Relaxed structures from a DFT study of Be on Al's site in AlF3 (R-3c)

They can include metastable forms and reference structures, such as a clean host or a free molecule. Learned potentials proposed many of the starting structures, and made any amorphous part.

A periodic cell (Al15BeF48, charge -1), relaxed in r2SCAN:
64
Lattice="-4.884 -8.4593 0 -9.768 0 0 -4.884 -2.8198 -8.323" pbc="T T T"
Be -9.77 -11.274 -8.316
F -14.215 -9.863 -7.286
F -9.385 -9.89 -7.304
F -16.082 -8.135 -7.287
F -11.218 -8.094 -7.257
F -13.653 -7.381 -7.286
F -8.755 -7.403 -7.302
F -6.913 -5.67 -7.258
F -11.798 -5.63 -7.307
F -8.742 -3.886 -7.306
F -13.642 -3.848 -7.301
F -11.174 -3.156 -7.267
F -6.277 -3.183 -7.302
Al -9.757 -8.515 -6.284
Al -12.262 -4.209 -6.285
Al -7.279 -4.195 -6.284
Al -14.65 -8.46 -6.244
F -15.646 -9.541 -5.202
F -10.776 -9.521 -5.184
F -13.216 -8.784 -5.203
F -8.318 -8.824 -5.227
F -15.084 -7.055 -5.204
F -10.128 -7.072 -5.209
F -13.24 -5.3 -5.218
F -8.344 -5.236 -5.209
F -10.824 -4.61 -5.212
F -5.902 -4.571 -5.177
F -12.621 -2.829 -5.177
F -7.734 -2.793 -5.227
Al -14.65 -5.64 -4.163
Al -9.766 -5.639 -4.162
Al -12.207 -1.41 -4.162
Al -7.324 -1.41 -4.162
F -11.796 -8.486 -3.099
F -6.91 -8.452 -3.148
F -13.628 -6.708 -3.149
F -8.708 -6.67 -3.114
F -11.187 -6.043 -3.117
F -6.291 -5.979 -3.107
F -9.403 -4.207 -3.116
F -4.447 -4.224 -3.122
F -11.215 -2.459 -3.1
F -6.314 -2.496 -3.124
F -8.755 -1.758 -3.142
F -3.886 -1.739 -3.123
Al -4.882 -2.82 -2.081
Al -12.252 -7.086 -2.041
Al -7.269 -7.07 -2.041
Al -9.775 -2.762 -2.041
F -8.357 -8.123 -1.058
F -12.619 -5.609 -1.069
F -8.314 -3.184 -1.068
F -13.253 -8.096 -1.022
F -10.787 -7.392 -1.02
F -5.893 -7.429 -1.02
F -7.734 -5.649 -1.019
F -10.776 -3.879 -1.026
F -5.878 -3.9 -1.039
F -3.45 -3.145 -1.039
F -10.152 -1.391 -1.022
F -5.315 -1.416 -1.04
Al -12.207 -4.23 -0.002
Al -7.324 -4.229 -0.002
Al -4.882 0 -0.002

A periodic cell (Al15BeF48, charge +1, atomic moments summing to 1.9 μB), relaxed in r2SCAN with forces of up to 0.11 eV/Å left:
64
Lattice="-4.884 -8.4593 0 -9.768 0 0 -4.884 -2.8198 -8.323" pbc="T T T"
Be -9.77 -11.272 -8.313
F -14.214 -9.864 -7.297
F -9.438 -9.913 -7.322
F -16.08 -8.13 -7.298
F -8.767 -7.452 -7.319
F -13.649 -7.378 -7.294
F -11.823 -5.601 -7.319
F -8.696 -3.871 -7.327
F -13.615 -3.776 -7.332
F -6.214 -3.236 -7.306
F -11.218 -8.092 -7.246
F -6.922 -5.673 -7.24
F -11.154 -3.157 -7.237
Al -12.216 -4.212 -6.25
Al -14.647 -8.458 -6.244
Al -9.782 -8.483 -6.243
Al -7.311 -4.228 -6.24
F -13.269 -5.283 -5.264
F -15.654 -9.539 -5.204
F -10.767 -9.532 -5.184
F -13.21 -8.785 -5.202
F -8.327 -8.839 -5.249
F -10.15 -7.064 -5.198
F -15.089 -7.048 -5.201
F -8.359 -5.267 -5.214
F -10.812 -4.605 -5.198
F -5.922 -4.567 -5.162
F -12.626 -2.837 -5.177
F -7.731 -2.796 -5.246
Al -14.65 -5.64 -4.163
Al -9.765 -5.64 -4.163
Al -12.208 -1.41 -4.163
Al -7.323 -1.41 -4.163
F -13.609 -6.712 -3.165
F -11.803 -8.484 -3.079
F -6.905 -8.442 -3.149
F -8.719 -6.674 -3.128
F -11.172 -6.013 -3.111
F -6.262 -5.998 -3.062
F -9.381 -4.216 -3.128
F -4.443 -4.231 -3.125
F -6.321 -2.495 -3.125
F -11.204 -2.44 -3.077
F -8.765 -1.748 -3.143
F -3.878 -1.739 -3.123
Al -12.221 -7.051 -2.086
Al -7.315 -7.068 -2.076
Al -9.749 -2.797 -2.083
Al -4.884 -2.821 -2.082
F -8.378 -8.121 -1.088
F -12.608 -5.606 -1.085
F -8.313 -3.188 -1.08
F -13.319 -8.043 -1.019
F -5.918 -7.506 -0.992
F -10.837 -7.408 -0.998
F -7.708 -5.678 -1.006
F -5.882 -3.901 -1.032
F -10.764 -3.825 -1.005
F -3.451 -3.148 -1.028
F -10.092 -1.366 -1.003
F -5.317 -1.416 -1.029
Al -12.208 -4.229 0
Al -7.323 -4.23 -0.001
Al -4.882 -0.001 -0.001

A periodic cell (Al15BeF48, charge +3), relaxed in r2SCAN with forces of up to 0.14 eV/Å left:
64
Lattice="-4.884 -8.4593 0 -9.768 0 0 -4.884 -2.8198 -8.323" pbc="T T T"
Al -12.211 -7.049 -8.31
Al -7.324 -7.049 -8.31
Al -9.766 -2.819 -8.309
F -8.656 -3.855 -7.352
F -13.567 -3.75 -7.368
F -14.199 -9.858 -7.286
F -9.434 -9.894 -7.318
F -16.058 -8.127 -7.306
F -11.201 -8.085 -7.252
F -8.744 -7.445 -7.278
F -11.811 -5.601 -7.308
F -6.164 -3.256 -7.263
F -13.627 -7.376 -7.248
F -6.901 -5.674 -7.228
F -11.115 -3.161 -7.181
Al -14.648 -8.457 -6.23
Al -9.778 -8.482 -6.233
Al -12.225 -4.209 -6.245
Al -7.304 -4.223 -6.236
F -13.312 -5.268 -5.289
F -15.677 -9.534 -5.213
F -10.791 -9.524 -5.192
F -13.238 -8.789 -5.16
F -8.348 -8.843 -5.21
F -15.101 -7.052 -5.181
F -10.158 -7.068 -5.177
F -8.4 -5.248 -5.244
F -10.858 -4.626 -5.152
F -12.636 -2.835 -5.164
F -7.736 -2.792 -5.236
F -5.96 -4.582 -5.112
Al -9.767 -5.638 -4.148
Al -4.883 -5.639 -4.148
Al -7.325 -1.41 -4.148
Al -2.441 -1.41 -4.147
F -13.573 -6.698 -3.183
F -11.794 -8.484 -3.062
F -6.898 -8.445 -3.134
F -8.677 -6.654 -3.149
F -11.135 -6.027 -3.055
F -9.373 -4.208 -3.122
F -4.432 -4.227 -3.114
F -6.298 -2.491 -3.134
F -11.187 -2.44 -3.087
F -8.743 -1.753 -3.105
F -3.859 -1.744 -3.082
F -6.225 -6.009 -3.009
Al -12.227 -7.056 -2.061
Al -7.31 -7.068 -2.054
Al -9.755 -2.794 -2.065
Al -4.886 -2.822 -2.064
F -8.414 -8.115 -1.113
F -12.631 -5.606 -1.068
F -13.364 -8.027 -1.033
F -7.727 -5.677 -0.991
F -5.906 -3.903 -1.045
F -10.787 -3.835 -1.02
F -8.336 -3.189 -1.043
F -3.474 -3.151 -0.991
F -10.104 -1.377 -0.987
F -5.333 -1.421 -1.008
F -5.96 -7.528 -0.939
F -10.873 -7.42 -0.945
Be -0.028 -0.007 -0.004

A periodic cell (Al15BeF48, atomic moments summing to 0.9 μB), relaxed in r2SCAN:
64
Lattice="-4.884 -8.4593 0 -9.768 0 0 -4.884 -2.8198 -8.323" pbc="T T T"
Be -9.769 -11.274 -8.316
F -14.223 -9.866 -7.29
F -9.403 -9.907 -7.313
F -16.08 -8.128 -7.293
F -11.21 -8.101 -7.262
F -13.649 -7.382 -7.288
F -8.758 -7.433 -7.305
F -6.917 -5.663 -7.257
F -11.805 -5.624 -7.304
F -8.717 -3.876 -7.311
F -13.618 -3.801 -7.322
F -11.174 -3.162 -7.264
F -6.246 -3.198 -7.304
Al -9.774 -8.486 -6.254
Al -12.225 -4.22 -6.259
Al -7.302 -4.222 -6.252
Al -14.649 -8.458 -6.245
F -15.653 -9.536 -5.203
F -10.774 -9.529 -5.192
F -13.215 -8.79 -5.202
F -8.329 -8.83 -5.234
F -10.151 -7.062 -5.203
F -15.082 -7.05 -5.203
F -13.247 -5.29 -5.233
F -8.344 -5.262 -5.205
F -10.803 -4.598 -5.205
F -5.904 -4.567 -5.18
F -12.619 -2.831 -5.184
F -7.727 -2.799 -5.234
Al -14.65 -5.64 -4.163
Al -9.765 -5.64 -4.163
Al -12.208 -1.41 -4.163
Al -7.324 -1.41 -4.163
F -11.805 -8.48 -3.09
F -6.913 -8.449 -3.141
F -13.627 -6.712 -3.145
F -8.728 -6.682 -3.121
F -11.187 -6.017 -3.121
F -6.284 -5.99 -3.093
F -9.381 -4.218 -3.123
F -4.45 -4.23 -3.122
F -6.317 -2.489 -3.124
F -11.202 -2.449 -3.092
F -8.757 -1.75 -3.133
F -3.879 -1.743 -3.122
Al -12.229 -7.056 -2.074
Al -7.306 -7.059 -2.066
Al -9.757 -2.794 -2.072
Al -4.883 -2.821 -2.081
F -8.358 -8.118 -1.063
F -12.614 -5.616 -1.068
F -8.321 -3.178 -1.065
F -13.286 -8.082 -1.022
F -5.913 -7.478 -1.004
F -10.816 -7.405 -1.014
F -7.726 -5.655 -1.022
F -5.882 -3.897 -1.037
F -10.774 -3.845 -1.021
F -3.452 -3.152 -1.033
F -10.128 -1.371 -1.013
F -5.309 -1.414 -1.035
Al -12.208 -4.23 -0.001
Al -7.324 -4.23 -0.001
Al -4.881 0 -0.001

A periodic cell (Al15BeF48, charge +2, atomic moments summing to 2.8 μB), relaxed in r2SCAN with forces of up to 0.17 eV/Å left:
64
Lattice="-4.884 -8.4593 0 -9.768 0 0 -4.884 -2.8198 -8.323" pbc="T T T"
Be -9.769 -11.273 -8.315
F -14.216 -9.862 -7.298
F -9.476 -9.904 -7.334
F -16.077 -8.125 -7.297
F -13.644 -7.379 -7.289
F -8.763 -7.45 -7.314
F -11.827 -5.599 -7.323
F -8.693 -3.868 -7.331
F -13.593 -3.744 -7.335
F -6.2 -3.265 -7.31
F -11.22 -8.091 -7.244
F -6.917 -5.672 -7.241
F -11.15 -3.154 -7.229
Al -14.646 -8.459 -6.242
Al -9.781 -8.481 -6.24
Al -12.213 -4.213 -6.247
Al -7.314 -4.226 -6.24
F -8.328 -8.843 -5.251
F -13.277 -5.279 -5.273
F -15.658 -9.539 -5.207
F -10.771 -9.529 -5.186
F -13.216 -8.789 -5.198
F -15.087 -7.051 -5.199
F -10.152 -7.067 -5.194
F -8.366 -5.267 -5.223
F -10.817 -4.612 -5.195
F -5.931 -4.574 -5.156
F -12.622 -2.838 -5.173
F -7.729 -2.796 -5.248
Al -17.092 -9.869 -4.163
Al -14.649 -5.64 -4.163
Al -9.765 -5.64 -4.164
Al -7.324 -1.411 -4.164
F -6.907 -8.441 -3.153
F -13.6 -6.705 -3.17
F -11.805 -8.485 -3.078
F -8.714 -6.667 -3.132
F -11.165 -6.014 -3.103
F -6.254 -6 -3.053
F -9.381 -4.214 -3.132
F -4.445 -4.229 -3.128
F -6.316 -2.492 -3.129
F -11.204 -2.434 -3.073
F -8.761 -1.753 -3.142
F -3.874 -1.74 -3.119
Al -12.217 -7.054 -2.087
Al -7.317 -7.066 -2.079
Al -9.751 -2.799 -2.086
Al -4.886 -2.821 -2.084
F -8.381 -8.125 -1.097
F -12.613 -5.607 -1.083
F -8.313 -3.189 -1.082
F -13.333 -8.012 -1.015
F -5.94 -7.534 -0.989
F -10.838 -7.412 -0.995
F -7.707 -5.681 -1.002
F -5.888 -3.9 -1.037
F -10.768 -3.827 -1.009
F -3.454 -3.154 -1.028
F -10.052 -1.374 -0.992
F -5.316 -1.418 -1.028
Al -12.208 -4.229 0
Al -7.324 -4.23 -0.001
Al -4.881 -0.001 -0.002

A periodic cell (Al37BeF114, charge -1), relaxed in r2SCAN:
152
Lattice="0 0 -12.4844 7.326 9.8692 4.1615 12.21 -1.4099 -4.1615" pbc="T T T"
Be 12.207 -1.405 -16.64
F 12.606 -0.023 -15.625
Al 12.219 1.345 -14.613
F 6.315 0.346 -13.521
F 11.201 0.344 -13.507
F 8.756 1.076 -13.522
F 13.651 1.058 -13.534
F 11.815 2.795 -13.541
Al 4.875 0 -12.484
Al 9.775 -0.002 -12.493
Al 12.211 4.205 -12.505
F 10.782 3.874 -11.456
F 12.622 5.626 -11.456
F 15.666 7.395 -11.455
F 18.135 8.111 -11.464
F 10.778 -1.072 -11.442
F 3.473 -0.337 -11.434
F 8.341 -0.339 -11.444
F 5.312 1.412 -11.44
F 10.182 1.408 -11.439
F 3.462 3.163 -11.442
F 8.34 3.175 -11.434
F 13.224 3.157 -11.449
F 5.896 3.889 -11.434
F 15.662 3.877 -11.448
Al 17.146 7.09 -10.452
Al 4.889 2.815 -10.396
Al 9.773 2.817 -10.4
Al 14.652 2.815 -10.407
Al 12.21 7.043 -10.411
F 6.92 -0.005 -9.351
F 11.786 0 -9.366
F 3.879 1.747 -9.36
F 8.762 1.752 -9.359
F 13.636 1.756 -9.369
F 6.322 2.464 -9.351
F 11.204 2.476 -9.364
F 4.469 4.227 -9.359
F 9.358 4.223 -9.359
F 14.246 4.235 -9.374
F 6.313 5.984 -9.353
F 11.206 5.975 -9.367
F 16.093 6.014 -9.379
F 8.772 6.692 -9.376
F 13.643 6.707 -9.374
F 11.797 8.453 -9.366
F 16.677 8.473 -9.373
F 2.023 -0.005 -9.344
Al 2.437 1.404 -8.331
Al 7.348 1.398 -8.301
Al 12.212 1.403 -8.314
Al 4.889 5.647 -8.323
Al 9.764 5.647 -8.324
Al 14.673 5.652 -8.344
F 3.455 0.348 -7.276
F 13.225 0.339 -7.302
F 8.371 0.35 -7.265
F 1.009 1.071 -7.279
F 5.906 1.059 -7.273
F 10.793 1.074 -7.273
F 2.862 2.814 -7.282
F 7.746 2.818 -7.271
F 12.637 2.823 -7.285
F 5.893 4.562 -7.279
F 10.783 4.573 -7.287
F 15.675 4.581 -7.294
F 8.334 5.289 -7.281
F 13.237 5.297 -7.295
F 5.298 7.028 -7.27
F 10.182 7.049 -7.294
F 15.074 7.054 -7.287
F 8.327 8.831 -7.301
F 13.231 8.806 -7.286
Al 9.706 8.483 -6.29
Al 0 0 -6.242
Al 4.88 -0.003 -6.239
Al 9.83 -0.024 -6.194
Al 7.32 4.227 -6.235
Al 12.216 4.232 -6.25
Al 14.656 8.462 -6.245
F 11.208 -0.37 -5.181
F 6.306 -0.346 -5.198
F 4.463 1.405 -5.197
F 9.354 1.411 -5.191
F 14.238 1.432 -5.215
F 6.3 3.162 -5.189
F 11.202 3.17 -5.204
F 3.862 3.878 -5.19
F 8.753 3.887 -5.198
F 13.643 3.897 -5.205
F 6.899 5.636 -5.2
F 11.79 5.641 -5.213
F 16.674 5.645 -5.202
F 8.744 7.385 -5.21
F 13.63 7.4 -5.211
F 18.527 7.388 -5.205
F 6.311 8.12 -5.183
F 11.166 8.109 -5.22
F 16.082 8.112 -5.208
Al 9.772 2.813 -4.161
Al 14.647 2.812 -4.162
Al 7.324 7.057 -4.17
Al 12.188 7.061 -4.183
Al 17.1 7.055 -4.153
Al 4.863 2.807 -4.14
F 2.86 -0.014 -3.112
F 7.739 0.007 -3.118
F 5.894 1.752 -3.11
F 10.764 1.768 -3.108
F 3.444 2.445 -3.105
F 8.331 2.485 -3.117
F 13.223 2.473 -3.132
F 5.29 4.225 -3.111
F 10.179 4.237 -3.125
F 15.067 4.232 -3.125
F 8.332 5.983 -3.121
F 13.214 5.995 -3.133
F 5.9 6.704 -3.115
F 10.774 6.708 -3.126
F 15.657 6.712 -3.124
F 7.75 8.46 -3.118
F 12.616 8.464 -3.133
F 17.513 8.464 -3.14
Al 7.326 1.417 -2.073
Al 4.884 5.644 -2.077
Al 9.764 5.642 -2.084
Al 14.647 5.644 -2.089
Al 2.39 1.369 -2.032
F 13.64 4.571 -1.051
F 11.197 5.284 -1.05
F 16.064 8.797 -1.05
F 1.402 0.35 -1.02
F 3.871 1.065 -1.03
F 6.915 2.833 -1.029
F 3.874 4.583 -1.036
F 8.755 4.586 -1.028
F 6.312 5.303 -1.036
F 16.075 5.296 -1.043
F 14.225 7.048 -1.044
F 9.355 7.052 -1.046
F 11.195 8.798 -1.04
F 8.758 9.532 -1.042
Al 7.326 4.255 0.021
Al 9.761 8.461 0.009
Al 14.661 8.459 0
F 5.885 7.4 1.048
F 10.78 7.383 1.038
F 8.335 8.115 1.022
F 13.222 8.113 1.037
F 7.722 5.665 1.057
Al 7.317 7.115 2.129
F 6.927 8.481 3.141

A periodic cell (Al15BeF48, charge -1), relaxed in HSE06:
64
Lattice="-4.884 -8.4593 0 -9.768 0 0 -4.884 -2.8198 -8.323" pbc="T T T"
Be -9.77 -11.274 -8.316
F -14.225 -9.864 -7.285
F -9.396 -9.891 -7.303
F -16.077 -8.126 -7.287
F -11.213 -8.086 -7.257
F -13.649 -7.389 -7.287
F -8.751 -7.412 -7.302
F -6.923 -5.67 -7.258
F -11.808 -5.63 -7.307
F -8.737 -3.877 -7.306
F -13.637 -3.84 -7.301
F -11.169 -3.165 -7.268
F -6.273 -3.191 -7.303
Al -9.757 -8.515 -6.284
Al -12.262 -4.209 -6.285
Al -7.279 -4.195 -6.284
Al -14.65 -8.46 -6.244
F -15.65 -9.532 -5.202
F -10.781 -9.512 -5.183
F -13.221 -8.792 -5.203
F -8.322 -8.833 -5.227
F -15.074 -7.054 -5.205
F -10.118 -7.072 -5.209
F -13.244 -5.292 -5.218
F -8.349 -5.227 -5.208
F -10.828 -4.618 -5.212
F -5.907 -4.579 -5.177
F -12.611 -2.828 -5.177
F -7.723 -2.793 -5.227
Al -14.65 -5.64 -4.163
Al -9.766 -5.639 -4.162
Al -12.207 -1.41 -4.162
Al -7.324 -1.41 -4.162
F -11.806 -8.486 -3.099
F -6.921 -8.452 -3.147
F -13.623 -6.699 -3.149
F -8.703 -6.661 -3.114
F -11.183 -6.052 -3.117
F -6.286 -5.987 -3.107
F -9.413 -4.208 -3.116
F -4.457 -4.225 -3.122
F -11.21 -2.45 -3.099
F -6.31 -2.487 -3.124
F -8.751 -1.767 -3.143
F -3.881 -1.748 -3.124
Al -4.882 -2.82 -2.081
Al -12.252 -7.086 -2.041
Al -7.269 -7.07 -2.041
Al -9.775 -2.762 -2.041
F -8.362 -8.114 -1.058
F -12.609 -5.609 -1.069
F -8.319 -3.192 -1.068
F -13.258 -8.087 -1.022
F -10.792 -7.401 -1.02
F -5.897 -7.437 -1.02
F -7.724 -5.648 -1.019
F -10.781 -3.87 -1.026
F -5.882 -3.891 -1.039
F -3.454 -3.154 -1.039
F -10.142 -1.391 -1.022
F -5.305 -1.416 -1.041
Al -12.207 -4.23 -0.002
Al -7.324 -4.229 -0.002
Al -4.882 0 -0.002

A periodic cell (Al15BeF48, charge +1, net moment 2 μB), relaxed in HSE06 with forces of up to 0.16 eV/Å left:
64
Lattice="-4.884 -8.4593 0 -9.768 0 0 -4.884 -2.8198 -8.323" pbc="T T T"
Al -9.789 -2.847 -8.299
Be -10.11 -10.788 -8.22
F -14.299 -9.875 -7.302
F -9.373 -9.818 -7.28
F -16.07 -8.081 -7.288
F -11.205 -8.055 -7.302
F -13.644 -7.419 -7.316
F -8.73 -7.374 -7.303
F -6.856 -5.617 -7.341
F -8.668 -3.834 -7.299
F -6.128 -3.196 -7.319
F -11.908 -5.612 -7.246
F -13.538 -4.491 -7.219
F -11.217 -3.229 -7.234
Al -9.751 -8.403 -6.252
Al -7.204 -4.21 -6.297
Al -14.656 -8.461 -6.248
Al -12.108 -4.217 -6.046
F -10.168 -6.958 -5.274
F -7.611 -2.814 -5.252
F -15.691 -9.5 -5.209
F -10.766 -9.421 -5.179
F -13.216 -8.834 -5.24
F -8.342 -8.764 -5.183
F -14.975 -7.041 -5.191
F -8.22 -5.28 -5.243
F -5.774 -4.59 -5.247
F -10.633 -4.5 -5.18
F -12.692 -2.788 -5.233
F -13.054 -5.301 -4.976
Al -12.189 -9.862 -4.188
Al -7.334 -9.839 -4.151
Al -9.628 -5.629 -4.213
Al -14.634 -5.651 -4.121
F -8.735 -6.768 -3.205
F -11.095 -5.938 -3.159
F -11.18 -2.524 -3.2
F -8.743 -1.791 -3.196
F -6.881 -8.484 -3.069
F -11.875 -8.441 -3.082
F -6.326 -6.005 -3.148
F -9.239 -4.262 -3.138
F -4.502 -4.245 -3.078
F -6.291 -2.429 -3.119
F -3.854 -1.763 -3.108
F -13.66 -6.732 -3.002
Al -12.114 -6.943 -2.187
Al -9.734 -2.856 -2.167
Al -7.362 -7.053 -2.105
Al -4.888 -2.815 -2.07
F -10.222 -1.371 -1.196
F -8.439 -8.073 -1.083
F -7.847 -5.614 -1.13
F -10.778 -3.871 -1.103
F -3.454 -3.192 -1.055
F -8.351 -3.141 -1.057
F -10.964 -7.506 -0.986
F -6.03 -7.237 -0.955
F -12.602 -5.686 -1.037
F -5.936 -3.862 -1.025
F -5.293 -1.441 -0.993
F -13.751 -8.548 -0.784
Al -7.38 -4.284 -0.072
Al -12.187 -4.217 -0.017

A periodic cell (Al15BeF48, charge +3), relaxed in HSE06 with forces of up to 0.17 eV/Å left:
64
Lattice="-4.884 -8.4593 0 -9.768 0 0 -4.884 -2.8198 -8.323" pbc="T T T"
Al -12.209 -7.052 -8.313
Al -7.323 -7.049 -8.31
Al -9.766 -2.819 -8.31
F -8.646 -3.841 -7.352
F -13.569 -3.728 -7.357
F -14.214 -9.858 -7.285
F -9.453 -9.901 -7.309
F -16.049 -8.117 -7.31
F -11.184 -8.073 -7.256
F -8.732 -7.466 -7.273
F -11.837 -5.6 -7.31
F -6.16 -3.262 -7.267
F -13.617 -7.394 -7.249
F -6.921 -5.669 -7.233
F -11.111 -3.183 -7.185
Al -14.65 -8.456 -6.23
Al -9.781 -8.467 -6.221
Al -12.219 -4.21 -6.235
Al -7.311 -4.228 -6.229
F -13.323 -5.254 -5.295
F -15.684 -9.525 -5.216
F -10.795 -9.511 -5.191
F -8.357 -8.851 -5.208
F -13.245 -8.801 -5.16
F -15.087 -7.052 -5.181
F -10.157 -7.061 -5.174
F -8.409 -5.24 -5.242
F -12.63 -2.832 -5.167
F -7.722 -2.793 -5.239
F -10.865 -4.641 -5.144
F -5.969 -4.592 -5.11
Al -7.324 -1.413 -4.154
Al -2.442 -1.41 -4.152
Al -9.766 -5.638 -4.149
Al -4.883 -5.639 -4.146
F -13.567 -6.686 -3.182
F -8.674 -6.644 -3.155
F -11.82 -8.488 -3.062
F -6.912 -8.45 -3.13
F -11.121 -6.041 -3.056
F -9.377 -4.213 -3.123
F -4.445 -4.224 -3.113
F -6.285 -2.473 -3.134
F -11.17 -2.423 -3.093
F -8.732 -1.772 -3.1
F -3.846 -1.754 -3.078
F -6.216 -6.026 -3.01
Al -7.316 -7.065 -2.064
Al -12.222 -7.047 -2.069
Al -9.753 -2.809 -2.069
Al -4.88 -2.82 -2.061
F -8.421 -8.096 -1.111
F -12.613 -5.608 -1.067
F -13.374 -8.012 -1.033
F -7.703 -5.681 -0.991
F -5.912 -3.884 -1.044
F -10.794 -3.822 -1.021
F -8.346 -3.2 -1.039
F -3.478 -3.159 -0.989
F -10.094 -1.377 -0.992
F -5.318 -1.418 -1.009
F -5.958 -7.535 -0.942
F -10.891 -7.445 -0.946
Be -0.028 -0.008 -0.006

A periodic cell (Al15BeF48, charge +3, net moment 4 μB), relaxed in HSE06 with forces of up to 0.16 eV/Å left:
64
Lattice="-4.884 -8.4593 0 -9.768 0 0 -4.884 -2.8198 -8.323" pbc="T T T"
Al -12.156 -7.063 -8.307
Al -7.338 -7.034 -8.307
F -14.109 -4.189 -7.62
F -14.301 -9.858 -7.273
F -11.106 -8.131 -7.293
F -16.026 -8.041 -7.292
F -6.955 -5.565 -7.309
F -11.266 -3.214 -7.349
F -6.381 -2.87 -7.28
F -8.708 -7.566 -7.242
F -13.539 -7.457 -7.239
F -11.777 -5.634 -7.246
F -8.738 -3.818 -7.23
F -9.572 -10.252 -7.048
Al -14.642 -8.448 -6.219
Al -7.372 -4.236 -6.158
Al -9.817 -8.387 -6.104
Al -11.964 -4.267 -6.125
F -13.203 -5.19 -5.282
F -5.859 -4.509 -5.267
F -12.563 -2.829 -5.263
F -15.7 -9.48 -5.214
F -8.391 -8.869 -5.182
F -15.013 -7 -5.236
F -10.206 -6.967 -5.176
F -8.247 -5.383 -5.157
F -10.569 -4.49 -5.154
F -10.856 -9.437 -5.133
F -13.277 -8.834 -5.129
F -7.752 -2.83 -5.116
Al -4.868 -5.584 -4.2
Al -9.655 -5.629 -4.109
Al -12.191 -1.432 -4.148
Al -7.359 -1.407 -4.079
F -13.572 -6.618 -3.171
F -6.281 -6.008 -3.153
F -6.875 -8.493 -3.091
F -8.759 -6.771 -3.098
F -11.13 -5.862 -3.131
F -9.203 -4.256 -3.071
F -4.482 -4.201 -3.137
F -11.13 -2.499 -3.14
F -6.3 -2.433 -3.085
F -3.817 -1.785 -3.111
F -11.864 -8.424 -3.048
F -8.747 -1.739 -2.99
Al -12.136 -6.906 -2.173
Al -7.306 -7.046 -2.137
Al -9.744 -2.903 -2.085
Al -4.866 -2.802 -2.085
F -5.675 -7.433 -1.069
F -10.809 -3.902 -1.062
F -8.255 -8.059 -0.987
F -13.509 -8.03 -1.036
F -10.859 -7.418 -1.034
F -7.61 -5.663 -1.037
F -12.617 -5.643 -1.024
F -5.895 -3.837 -1.031
F -8.381 -3.206 -0.955
F -3.483 -3.194 -1.005
F -5.216 -1.38 -1.046
F -10.287 -1.47 -0.947
Be -0.404 -0.134 -0.092
Al -9.756 -8.434 -0.011

A periodic cell (Al15BeF48, net moment 1 μB), relaxed in HSE06:
64
Lattice="-4.884 -8.4593 0 -9.768 0 0 -4.884 -2.8198 -8.323" pbc="T T T"
Be -9.77 -11.272 -8.313
F -14.234 -9.866 -7.289
F -9.416 -9.91 -7.315
F -16.074 -8.116 -7.292
F -11.203 -8.095 -7.265
F -13.64 -7.397 -7.289
F -8.755 -7.444 -7.311
F -6.928 -5.659 -7.26
F -11.823 -5.625 -7.301
F -8.711 -3.864 -7.309
F -13.617 -3.79 -7.325
F -11.163 -3.173 -7.259
F -6.237 -3.207 -7.305
Al -9.772 -8.48 -6.254
Al -12.225 -4.216 -6.258
Al -14.65 -8.459 -6.245
Al -7.308 -4.226 -6.249
F -15.66 -9.522 -5.202
F -10.777 -9.514 -5.189
F -13.22 -8.802 -5.202
F -8.337 -8.841 -5.233
F -10.141 -7.06 -5.205
F -15.068 -7.049 -5.204
F -13.258 -5.279 -5.241
F -8.35 -5.257 -5.204
F -10.809 -4.609 -5.205
F -5.91 -4.578 -5.184
F -12.608 -2.829 -5.184
F -7.715 -2.801 -5.232
Al -14.65 -5.64 -4.163
Al -9.765 -5.64 -4.164
Al -12.208 -1.41 -4.163
Al -7.323 -1.41 -4.163
F -11.818 -8.479 -3.093
F -6.923 -8.451 -3.141
F -13.621 -6.702 -3.141
F -8.722 -6.671 -3.12
F -11.18 -6.022 -3.122
F -6.273 -6.001 -3.084
F -9.39 -4.221 -3.121
F -4.463 -4.231 -3.121
F -6.311 -2.478 -3.124
F -11.193 -2.437 -3.092
F -8.754 -1.765 -3.136
F -3.871 -1.758 -3.123
Al -12.222 -7.052 -2.078
Al -7.306 -7.064 -2.067
Al -9.758 -2.801 -2.074
Al -4.882 -2.821 -2.081
F -8.37 -8.106 -1.066
F -12.602 -5.62 -1.066
F -8.329 -3.185 -1.06
F -13.297 -8.075 -1.02
F -5.914 -7.491 -1.001
F -10.823 -7.416 -1.016
F -7.709 -5.654 -1.025
F -5.891 -3.883 -1.038
F -10.776 -3.832 -1.014
F -3.457 -3.163 -1.034
F -10.111 -1.365 -1.011
F -5.298 -1.414 -1.037
Al -12.208 -4.23 -0.001
Al -7.323 -4.23 -0.001
Al -4.882 -0.001 -0.001
